compound	symmetry	case	theory	remark	result	measured
alpha-Zn₃P₂	P4₂/nmc	W_Zn center (site 1 of 3), 1 in 24	SCAN+rVV10	-	calculated E_gap (HOMO-LUMO) 0.000 eV	-
Cs₂LiBi intermetallic	Cmcm	Te_Bi center, 1 in 8	PBEsol	-	energy of substitution -0.96 eV	-
WNb₂Se₂Te₄	P3m1	V_Nb[0] center (site 2 of 2), 36-atom cell	r2SCAN+rVV10	-	mean outward displacement of first-shell atoms from the defect site 0.012 angstrom; largest atomic shift in the host crystal 0.103 angstrom	-
cadmium mercury telluride Cd₅Hg₂Te₇	Cm	-	HSE06	-	calculated maximum bandgap in the neighbourhood of the Fermi energy 0.824 eV; calculated E_gap (HOMO-LUMO) 0.824 eV	-
Y₆In₅Ga intermetallic	Cmmm	(010) surface plane, 15.6 Å film	r2SCAN	-	density of states within about 0.2 eV of the Fermi energy 0.634 states/eV per atom	-
chalcopyrite GaCuTe₂	-	Sb_Ga center, 1 in 10	GW (G0W0 from PBE)	doubtful: the step to a band edge, which was taken from another method's bands, may not hold here	calculated maximum bandgap in the neighbourhood of the Fermi energy 0.845 eV; calculated E_gap (HOMO-LUMO) 0.845 eV	undoped GaCuTe2 (I-42d): band gap 1.24 eV (at about 300 K)
Bi₂Te₂Se	P2₁/m	(010) surface plane, 6.5 Å film	HSE06	doubtful: the cell's symmetry or starting geometry may have kept it from a lower structure	specific surface energy 0.25 J/m^2	-
scandium platinum germanide ScPtGe	Pnma	(001) surface plane, 7.4 Å film	HSE06	-	density of states within about 0.2 eV of the Fermi energy 0.361 states/eV per atom	-
hafnium vanadium nitride Hf₂VN₃	P-3m1	Ta_V center, 1 in 4	r2SCAN	doubtful	lattice parameter a 3.147 angstrom; c 7.580 angstrom; doped-site bond distance d_avg, averaged over the 6 nearest neighbours 2.165 angstrom; per-atom volume change ΔV/V0 1.325 %	-
Rh₅In₆ intermetallic	Immm	-	HSE06	-	density of states within about 0.4 eV of the Fermi energy 0.312 states/eV per atom	-
V₇Fe₆ intermetallic	R-3m	(10-11) surface plane, 4.0 Å film	r2SCAN	doubtful	calculated energy band gap 0.00 eV	-
L12 Ni3Sn	Pm-3m	Ti substituting for Sn, 12.5% Ti	PBEsol	-	density of states within about 0.4 eV of the Fermi energy 0.789 states/eV per atom	-
magnesium copper tin sulfide MgCuSnS₄	Imma	Bi_Mg center, 1 in 4	WC	doubtful: it includes the strain energy of another functional's geometry	energy of substitution 1.51 eV	-
YScIrZn intermetallic	-	slab model of the (110) surface, about 10 Å thick, with Hf for the outermost Sc	PBEsol	-	average distance from each atom to its closest neighbor 2.703 angstrom; separation of the outermost nuclei along the surface normal 7.956 angstrom; substituent–host nearest-neighbor distance in the film 2.601 angstrom	-
AsP	-	Ge_As center in a sheet, 6.25% Ge	HSEsol	-	calculated E_gap (HOMO-LUMO) 1.212 eV; total magnetic moment per cell 1 Bohr magnetons; largest single-site spin moment (m_max) 0.209 Bohr magnetons	-
Mo₂Zn₉Al₃ intermetallic	P-3m1	Zn_Mo[0] center, 42-atom cell, from the pure elements	HSE06	doubtful: it includes the strain energy of another functional's geometry	formation enthalpy 2.49 eV	-
Sn3Si13	R3m	neutral Sn vacancy (site 2 of 3), 48-atom cell, Si-rich	PBEsol	doubtful	formation enthalpy 2.51 eV	-
Y3ZnGa2	P-3m1	neutral Y-on-Zn antisite, 36-atom cell	HSE06	-	density of states within about 0.4 eV of the Fermi energy 0.551 states/eV per atom	-
ScHfNi intermetallic	Pnma	(001) surface plane, 7.6 Å film	r2SCAN+rVV10	-	density of states within about 0.2 eV of the Fermi energy 0.919 states/eV per atom	-
MgGa₃ intermetallic	I4/mmm	Li_Ga center (site 1 of 2), 3.7% Li	r2SCAN	-	density of states within about 0.4 eV of the Fermi energy 0.346 states/eV per atom	-
YScN2	C2/m	neutral Y-on-Sc antisite (site 2 of 2), 32-atom cell, from the pure elements	r2SCAN+D3(BJ)-ATM	doubtful: it includes the strain energy of another functional's geometry	formation enthalpy 0.43 eV	-
Zr2PtGe2	C2/m	(001) surface, 17.4 Å film	vdW-DF-cx	-	density of states within about 0.2 eV of the Fermi energy 0.641 states/eV per atom	-
LaZrNi₄Ga₂ intermetallic	P-6m2	Sn_Ga center, 1 in 8	r2SCAN	-	density of states within about 0.4 eV of the Fermi energy 0.670 states/eV per atom	-
SiO₂	P1	-	DD-RSH-CAM	-	calculated maximum bandgap in the neighbourhood of the Fermi energy 11.43 eV; calculated E_gap (HOMO-LUMO) 11.43 eV	SiO2 (quartz, P3121): band gap 9.3 eV (single crystal, 298 K, indirect)
TaPt2Ni	Pmmn	Nb substituting for Ta, 1 in 8	PBEsol	-	density of states within about 0.4 eV of the Fermi energy 0.555 states/eV per atom	-
titanium tungsten platinum silicide TiWPt₂Si₄	P4/mmm	V_W[0] center, 32-atom cell	r2SCAN	-	density of states within about 0.4 eV of the Fermi energy 0.456 states/eV per atom	-
Sn₂InAlBa₄As₂	Pm	-	SCAN	doubtful: it includes the strain energy of another functional's geometry	ΔEf -0.89 eV per atom	-
Mg₅Rh₄Pd intermetallic	P4/mmm	(110) surface plane, 8.8 Å film	r2SCAN+rVV10	-	work function Φ 4.37 eV	-
TlAsS2	P-1	sheet, 1 layer	r2SCAN+rVV10	-	energy of cleavage 0.41 J/m^2	-
In₆Al₇ intermetallic	R-3m	Pb_In center (16-fold site), 1 in 24	optB88-vdW	doubtful	density of states within about 0.4 eV of the Fermi energy 0.411 states/eV per atom	-
CoAu₂Zn₅ intermetallic	I4/mmm	-	HSE06	doubtful: it includes the strain energy of another functional's geometry	ΔEf -0.03 eV per atom	-
Ta3W2Fe	P4/mmm	-	PBEsol	-	density of states within about 0.4 eV of the Fermi energy 0.667 states/eV per atom; spin polarization P close to the Fermi level 16.46 %; largest single-site spin moment (m_max) 0.904 Bohr magnetons	-